r2SCAN+rVV10 shifted to the HSE06 gap gives triclinic C8H7NdO9 (space group P-1, #2) a long-wavelength refractive index of 1.68, an electronic dielectric constant of 2.82, a 589 nm refractive index of 1.70, a static electronic birefringence of 0.114, a Δn(589 nm) of 0.120 and a V-number of 55.
r2SCAN shifted to the HSE06 gap gives PbSe2O5 (space group P21/c) a long-wavelength refractive index of 2.01, an electronic dielectric constant of 4.03, a 589 nm refractive index of 2.06, a static electronic birefringence of 0.050, a Δn(589 nm) of 0.052 and a V-number of 26.
r2SCAN+rVV10 shifted to the HSE06 gap predicts that monoclinic potassium scandium selenide KSc5Se8 (space group C2/m, #12) has a long-wavelength refractive index of 2.66, an electronic dielectric constant of 7.06, a 589 nm refractive index of 3.02, a static electronic birefringence of 0.123, a Δn(589 nm) of 0.216 and a photon energy at which the direct absorption coefficient reaches 1 μm⁻¹ of 2.29 eV.
r2SCAN+rVV10 shifted to the HSE06 gap gives C15H10CsNO5 (space group P21) a long-wavelength refractive index of 1.82, an electronic dielectric constant of 3.32, a 589 nm refractive index of 1.90, a static electronic birefringence of 0.405, a Δn(589 nm) of 0.485 and a V-number of 13.
r2SCAN+U+rVV10 shifted to the HSE06 gap predicts that RbBiNiCl6 (space group P312) has a long-wavelength refractive index of 1.82, an electronic dielectric constant of 3.31, a 589 nm refractive index of 1.87, a static electronic birefringence of 0.056, a Δn(589 nm) of 0.064 and a V-number of 25.
r2SCAN+U shifted to the HSE06 gap predicts that 6H-SrMnO3 has a long-wavelength refractive index of 2.38, an electronic dielectric constant of 5.65, a 589 nm refractive index of 2.54, a static electronic birefringence of 0.087, a Δn(589 nm) of 0.110 and a V-number of 10. When SrMnO3 (cubic perovskite, Pm-3m) is measured, the electronic permittivity is 7.6 (ceramic, 300 K, infrared reflectivity above the phonon frequencies).
r2SCAN+rVV10 shifted to the HSE06 gap predicts that orthorhombic lanthanum gold aluminum telluride La2AuAlTe5 (space group Cmc21, #36) has a long-wavelength refractive index of 3.38, an electronic dielectric constant of 11.5, a 589 nm refractive index of 4.12, a static electronic birefringence of 0.102, a Δn(589 nm) of 0.364 and a photon energy at which the direct absorption coefficient reaches 1 μm⁻¹ of 1.23 eV.
r2SCAN shifted to the HSE06 gap + SOC predicts that trigonal cesium thallium neptunium oxide Cs3TlNp2O9 (space group P-3m1, #164) has a long-wavelength refractive index of 2.23, an electronic dielectric constant of 4.95, a 589 nm refractive index of 2.44, a static electronic birefringence of 0.009, a Δn(589 nm) of 0.074 and a photon energy at which the direct absorption coefficient reaches 1 μm⁻¹ of 2.13 eV.
r2SCAN+rVV10 shifted to the HSE06 gap gives Ag2Pb3Br8 (space group C2/m) a long-wavelength refractive index of 2.16, an electronic dielectric constant of 4.67, a 589 nm refractive index of 2.26, a static electronic birefringence of 0.072, a Δn(589 nm) of 0.081 and a V-number of 15.
r2SCAN+rVV10 shifted to the HSE06 gap predicts that trigonal KSrAsCl6 (space group P312, #149) has a long-wavelength refractive index of 1.84, an electronic dielectric constant of 3.39, a 589 nm refractive index of 1.90, a static electronic birefringence of 0.021, a Δn(589 nm) of 0.024 and a V-number of 19.
r2SCAN+U+rVV10 shifted to the HSE06 gap predicts that cubic cesium thallium chromium iodide Cs2TlCrI6 (space group Fm-3m, #225) has a long-wavelength refractive index of 2.36, an electronic dielectric constant of 5.59, a 589 nm refractive index of 2.70, a photon energy at which the direct absorption coefficient reaches 1 μm⁻¹ of 1.90 eV, a calculated optical absorption onset relative to Eg of 0.02 eV and a photon energy at which the direct absorption coefficient reaches 10 μm⁻¹ of 1.96 eV.
r2SCAN shifted to the HSE06 gap predicts that triclinic bismuth titanium niobium oxide BiTiNbO6 (space group P1, #1) has a long-wavelength refractive index of 2.27, an electronic dielectric constant of 5.17, a 589 nm refractive index of 2.36, a static electronic birefringence of 0.085, a Δn(589 nm) of 0.094 and a V-number of 20.
r2SCAN+U shifted to the HSE06 gap gives monoclinic zinc manganese fluoride ZnMnF5 (space group C2/c, #15) a long-wavelength refractive index of 1.56, an electronic dielectric constant of 2.42, a 589 nm refractive index of 1.58, a static electronic birefringence of 0.151, a Δn(589 nm) of 0.169 and a V-number of 36.
r2SCAN shifted to the HSE06 gap predicts that monoclinic calcium yttrium uranium nitride Ca3Y2UN6 (space group C2/m, #12) has a long-wavelength refractive index of 2.50, an electronic dielectric constant of 6.27, a 589 nm refractive index of 2.68, a static electronic birefringence of 0.106, a Δn(589 nm) of 0.137 and a V-number of 9.3.
r2SCAN+rVV10 shifted to the HSE06 gap gives monoclinic In3TeCl7 (space group Cm, #8) a long-wavelength refractive index of 2.02, an electronic dielectric constant of 4.09, a 589 nm refractive index of 2.11, a static electronic birefringence of 0.013, a Δn(589 nm) of 0.020 and a V-number of 13.
r2SCAN+rVV10 shifted to the HSE06 gap predicts that triclinic C14H18Ag2I4N2 (space group P-1, #2) has a long-wavelength refractive index of 1.91, an electronic dielectric constant of 3.66, a 589 nm refractive index of 2.00, a static electronic birefringence of 0.164, a Δn(589 nm) of 0.198 and a photon energy at which the direct absorption coefficient reaches 1 μm⁻¹ of 2.74 eV.
r2SCAN shifted to the HSE06 gap predicts that AuInGeS3 (space group Cmcm) has a long-wavelength refractive index of 3.22, an electronic dielectric constant of 10.4, a 589 nm refractive index of 3.88, a static electronic birefringence of 0.342, a Δn(589 nm) of 0.593 and a photon energy at which the direct absorption coefficient reaches 1 μm⁻¹ of 1.52 eV.
r2SCAN shifted to the HSE06 gap predicts that TlIO3 (space group R3m) has a long-wavelength refractive index of 2.10, an electronic dielectric constant of 4.42, a 589 nm refractive index of 2.17, a static electronic birefringence of 0.169, a Δn(589 nm) of 0.192 and a V-number of 21. Measurements on TlIO3 (phase not stated) find a refractive index of 1.81 (at 1064 nm, along c, 298 K).
r2SCAN+rVV10 shifted to the HSE06 gap predicts that monoclinic C12H12Cl2GaN (space group P21, #4) has a long-wavelength refractive index of 1.80, an electronic dielectric constant of 3.23, a 589 nm refractive index of 1.85, a static electronic birefringence of 0.097, a Δn(589 nm) of 0.112 and a V-number of 18.
r2SCAN shifted to the HSE06 gap gives RbKPdH2 (space group I4mm) a long-wavelength refractive index of 2.16, an electronic dielectric constant of 4.66, a 589 nm refractive index of 3.10, a static electronic birefringence of 0.373, a Δn(589 nm) of 1.526 and a photon energy at which the direct absorption coefficient reaches 1 μm⁻¹ of 2.03 eV.
r2SCAN shifted to the HSE06 gap predicts that Co3CrSe4 (space group P-43m) has a long-wavelength refractive index of 3.78, an electronic dielectric constant of 14.3, a 589 nm refractive index of 2.71, a photon energy at which the direct absorption coefficient reaches 1 μm⁻¹ of 0.81 eV, a calculated optical absorption onset relative to Eg of 0.02 eV and a photon energy at which the direct absorption coefficient reaches 10 μm⁻¹ of 1.08 eV.
r2SCAN+rVV10 shifted to the HSE06 gap predicts that rhombohedral potassium thallium bismuth chloride KTl2BiCl6 (space group R3, #146) has a long-wavelength refractive index of 1.92, an electronic dielectric constant of 3.67, a 589 nm refractive index of 1.97, a static electronic birefringence of 0.030, a Δn(589 nm) of 0.033 and a V-number of 22.
r2SCAN+rVV10 shifted to the HSE06 gap gives RbFeZrSe3 (space group P21/m) a long-wavelength refractive index of 2.81, an electronic dielectric constant of 7.92, a 589 nm refractive index of 3.10, a static electronic birefringence of 0.598, a Δn(589 nm) of 0.987 and a photon energy at which the direct absorption coefficient reaches 1 μm⁻¹ of 0.94 eV.
r2SCAN shifted to the HSE06 gap gives cubic strontium platinum hafnium oxide Sr2PtHfO6 (space group Fm-3m, #225) a long-wavelength refractive index of 2.12, an electronic dielectric constant of 4.48, a 589 nm refractive index of 2.17, a V-number of 32, a photon energy at which the direct absorption coefficient reaches 1 μm⁻¹ of 4.12 eV and a calculated optical absorption onset relative to Eg of 0.38 eV.
r2SCAN shifted to the HSE06 gap gives tetragonal Cu2CdGeSe4 a long-wavelength refractive index of 3.12, an electronic dielectric constant of 9.75, a 589 nm refractive index of 3.60, a static electronic birefringence of 0.176, a Δn(589 nm) of 0.200 and a photon energy at which the direct absorption coefficient reaches 1 μm⁻¹ of 0.86 eV.
r2SCAN shifted to the HSE06 gap predicts that rhombohedral magnesium zinc iridium oxide MgZn2IrO6 (space group R3, #146) has a long-wavelength refractive index of 2.82, an electronic dielectric constant of 7.96, a 589 nm refractive index of 4.03, a static electronic birefringence of 0.168, a Δn(589 nm) of 1.143 and a photon energy at which the direct absorption coefficient reaches 1 μm⁻¹ of 1.73 eV.
r2SCAN+rVV10 shifted to the HSE06 gap predicts that orthorhombic AgClO4·H2O (space group Pbca, #61) has a long-wavelength refractive index of 1.67, an electronic dielectric constant of 2.78, a 589 nm refractive index of 1.68, a static electronic birefringence of 0.025, a Δn(589 nm) of 0.025 and a V-number of 66.
r2SCAN shifted to the HSE06 gap gives trigonal ordered Cd0.25Zn0.75O (space group P3m1, #156) a long-wavelength refractive index of 2.08, an electronic dielectric constant of 4.33, a 589 nm refractive index of 2.28, a static electronic birefringence of 0.066, a Δn(589 nm) of 0.276 and a photon energy at which the direct absorption coefficient reaches 1 μm⁻¹ of 1.71 eV.
r2SCAN+U shifted to the HSE06 gap gives monoclinic Li6CoFe(CO3)2(PO4)2 (space group Pm, #6) a long-wavelength refractive index of 1.64, an electronic dielectric constant of 2.70, a 589 nm refractive index of 1.66, a static electronic birefringence of 0.086, a Δn(589 nm) of 0.090 and a V-number of 59.
r2SCAN+rVV10 shifted to the HSE06 gap gives rhombohedral sodium cerium telluride NaCeTe2 (space group R-3m, #166) a long-wavelength refractive index of 2.41, an electronic dielectric constant of 5.82, a 589 nm refractive index of 2.59, a static electronic birefringence of 0.126, a Δn(589 nm) of 0.173 and a photon energy at which the direct absorption coefficient reaches 1 μm⁻¹ of 2.37 eV.
r2SCAN shifted to the HSE06 gap predicts that tetragonal magnesium zinc tungsten nitride MgZn2WN4 (space group I-42m, #121) has a long-wavelength refractive index of 2.39, an electronic dielectric constant of 5.70, a 589 nm refractive index of 2.48, a static electronic birefringence of 0.093, a Δn(589 nm) of 0.112 and a V-number of 20.
r2SCAN shifted to the HSE06 gap gives AlH3 (space group R-3c) a long-wavelength refractive index of 1.98, an electronic dielectric constant of 3.90, a 589 nm refractive index of 2.03, a static electronic birefringence of 0.024, a Δn(589 nm) of 0.028 and a V-number of 27.